DFT results

At the DFT-PBE level, Sn5S2Se3 in R-3m (-3% uniaxial strain along [100]) shows an a-axis length of 4.140 angstrom, a c-axis length of 52.26 angstrom, a theoretical density of 5.641 g/cm³, a mean nearest-neighbour (NN) spacing of 2.942 angstrom, a minimum first-shell coordination distance d_min of Se of 2.998 angstrom and a longest Se–neighbour distance in the first coordination sphere of 3.016 angstrom.
At the DFT-r2SCAN level, 15R-CSi (-0.5% biaxial strain in the (0001) plane) shows an a-axis length of 3.063 angstrom, a c-axis length of 37.81 angstrom, a theoretical density of 3.252 g/cm³, a mean nearest-neighbour (NN) spacing of 1.877 angstrom, a minimum first-shell coordination distance d_min of C of 1.876 angstrom and a longest C–neighbour distance in the first coordination sphere of 1.893 angstrom. Experimentally, unstrained CSi (15-layer polytype, R3m) has a = 3.08, c = 37.7 Å. Experimentally, unstrained CSi (15R, R3m) has a density of 3.21 g/cm³.
According to DFT-PBEsol, La₃N₅Sc₂ in C2/m (+1.5% biaxial strain in the (001) plane) has an a-axis length of 11.96 angstrom, a b-axis length of 3.520 angstrom, a c-axis length of 8.562 angstrom, a theoretical density of 6.137 g/cm³, a mean nearest-neighbour (NN) spacing of 2.338 angstrom and a minimum first-shell coordination distance d_min of Sc of 2.182 angstrom.
According to DFT-PBE, LaNbO₆Pb₂ in C2/m (+1% biaxial strain in the (010) plane) has an a-axis length of 10.24 angstrom, a b-axis length of 5.930 angstrom, a c-axis length of 6.341 angstrom, a theoretical density of 7.674 g/cm³, a mean nearest-neighbour (NN) spacing of 2.147 angstrom and a minimum first-shell coordination distance d_min of Pb of 2.465 angstrom.
According to PBE+U, NiO₄PTl in C2/c has an a-axis length of 6.328 angstrom, a b-axis length of 7.484 angstrom, a c-axis length of 18.01 angstrom and a conventional unit cell angle β of 93.90 deg.
At the DFT-PBE level, GdNaO₂ in I4₁/amd (+3% biaxial strain in the (001) plane) shows an a-axis length of 4.818 angstrom, a c-axis length of 10.26 angstrom, a theoretical density of 5.920 g/cm³, a mean nearest-neighbour (NN) spacing of 2.334 angstrom, a minimum first-shell coordination distance d_min of O of 2.305 angstrom and a longest O–neighbour distance in the first coordination sphere of 2.423 angstrom. Measurements on unstrained GdNaO2 (tetragonal α-LiFeO2 structure, I41/amd) find a = 4.66, c = 10.52 Å.
According to DFT-PBE, N₇NbTi₆ in R3̄m (-2.25% uniaxial strain along [0001]) has an a-axis length of 3.035 angstrom, a c-axis length of 50.86 angstrom, a theoretical density of 5.871 g/cm³, a mean nearest-neighbour (NN) spacing of 2.122 angstrom, a minimum first-shell coordination distance d_min of Ti of 2.107 angstrom and a longest Ti–neighbour distance in the first coordination sphere of 2.126 angstrom.
According to DFT-PBEsol, ClCsGeI₂ in P4/mmm has an a-axis length of 5.920 angstrom, a c-axis length of 5.176 angstrom, a theoretical density of 4.529 g/cm³ and a mean nearest-neighbour (NN) spacing of 3.006 angstrom.
According to PBE+U, RuCrO4 in Pc has an a-axis length of 4.451 angstrom, a b-axis length of 5.604 angstrom, a c-axis length of 5.081 angstrom and a conventional unit cell angle β of 91.20 deg.
According to DFT-PBEsol, MgZnTe2 in R3m has an a-axis length of 4.401 angstrom, a c-axis length of 21.83 angstrom, a theoretical density of 4.693 g/cm³ and a mean nearest-neighbour (NN) spacing of 2.667 angstrom.
At the DFT (LDA) level, C₃Cr₂Nb₂Si in P3m1 shows an a-axis length of 3.006 angstrom, a c-axis length of 21.75 angstrom, a theoretical density of 6.906 g/cm³, a mean nearest-neighbour (NN) spacing of 2.129 angstrom, a minimum first-shell coordination distance d_min of Si of 2.499 angstrom and a longest Si–neighbour distance in the first coordination sphere of 3.185 angstrom.
According to DFT-PBE, HoMn₆Sn₆ in P6/mmm has an a-axis length of 5.446 angstrom and a c-axis length of 8.977 angstrom. Experiment gives it a = 5.528, c = 9.018 Å.